DFT results

crystal, space group, theory, V/N [Å3/atom], observed
strontium gallate, No. 227, MACE-MPA-0 (machine-learned potential), 13.1, SrGa2O4 (P21/c): volume 14.42 Å³/atom (diffraction)
La5P4S, No. 139, SevenNet-0 (machine-learned potential), 27.3, -